{"formula": "GaIn3SbP3", "sg": "R3m, No. 160", "xc": "MACE-MPA-0 (machine-learned potential)", "VRH shear modulus G [GPa]": 26.01, "Young's modulus E in the Hill approximation [GPa]": 68.14, "maximum phonon frequency at Γ (simulation cell) [cm^-1]": 306.2, "E_mix (ref. In4SbP3 and Ga4SbP3, both P-43m) [meV/atom]": 7.278, "νH": 0.310, "estimated Vickers hardness (empirical correlation) [GPa]": 3.927}
{"formula": "cubic BaSnO3", "sg": "Pm-3m", "experiment": "shear modulus 99.9 GPa (ceramic, 298 K, 95% dense), Young's modulus 244 GPa (cubic, ceramic), Poisson's ratio 0.221 (polycrystal, 95% dense, ultrasonic pulse-echo)", "xc": "LDA", "VRH shear modulus G [GPa]": 105.0, "Young's modulus E in the Hill approximation [GPa]": 260.4, "C11 [GPa]": 308.6, "C12 [GPa]": 95.57, "C44 [GPa]": 104.1, "νH": 0.239}
{"formula": "cubic strontium zirconate", "sg": "Pm-3m, No. 221", "experiment": "SrZrO3 (Pnma): Poisson's ratio 0.25; SrZrO3 (perovskite, Pnma): Young's modulus 169.5 GPa (ceramic, pressureless sintered, nanoindentation)", "xc": "SevenNet-l3i5 (machine-learned potential)", "VRH shear modulus G [GPa]": 85.94, "Young's modulus E in the Hill approximation [GPa]": 217.4, "C11 [GPa]": 316.7, "C12 [GPa]": 72.80, "C44 [GPa]": 67.78, "νH": 0.265}
{"formula": "L12 PtPd3", "xc": "EAM (force field)", "VRH shear modulus G [GPa]": 60.22, "Young's modulus E in the Hill approximation [GPa]": 166.7, "ΔE_mix vs. Fm-3m Pt and Fm-3m Pd [meV/atom]": 21.33, "νH": 0.384, "polycrystalline longitudinal sound velocity [km s⁻¹]": 4.685, "aggregate shear-wave velocity VS [km s⁻¹]": 2.031}
{"formula": "Co2WVSi2", "sg": "Pmc21, No. 26", "xc": "PET-OMat-S (machine-learned potential)", "VRH shear modulus G [GPa]": 124.8, "Young's modulus E in the Hill approximation [GPa]": 317.4, "νH": 0.272, "polycrystalline longitudinal sound velocity [km s⁻¹]": 6.591, "aggregate shear-wave velocity VS [km s⁻¹]": 3.689, "Debye temperature (elastic) [K]": 529.0}
{"formula": "Bi2Cs3AsF18", "sg": "P-3, No. 147", "xc": "PET-MAD-S 1.6 (machine-learned potential)", "VRH shear modulus G [GPa]": 6.58, "Young's modulus E in the Hill approximation [GPa]": 17.02, "maximum phonon frequency at Γ (simulation cell) [cm^-1]": 676.8, "E_mix (ref. CsAsF6 and CsBiF6, both R-3) [meV/atom]": 3.500, "νH": 0.294, "polycrystalline longitudinal sound velocity [km s⁻¹]": 2.206}
{"formula": "GaAlY2Sc4N8", "sg": "Fmmm, No. 69", "xc": "PET-OMAD-S (machine-learned potential)", "VRH shear modulus G [GPa]": 123.2, "Young's modulus E in the Hill approximation [GPa]": 304.5, "maximum phonon frequency at Γ (simulation cell) [cm^-1]": 632.7, "E_mix (ref. Sc2YGaN4 and Sc2YAlN4, both Pmmm) [meV/atom]": -1.053, "νH": 0.236, "polycrystalline longitudinal sound velocity [km s⁻¹]": 8.324}
{"formula": "NbTaLiNaO6", "sg": "R3, No. 146", "xc": "SevenNet-0 (machine-learned potential)", "VRH shear modulus G [GPa]": 49.65, "Young's modulus E in the Hill approximation [GPa]": 126.3, "C11 [GPa]": 163.5, "C12 [GPa]": 45.95, "C13 [GPa]": 56.68, "C33 [GPa]": 186.3}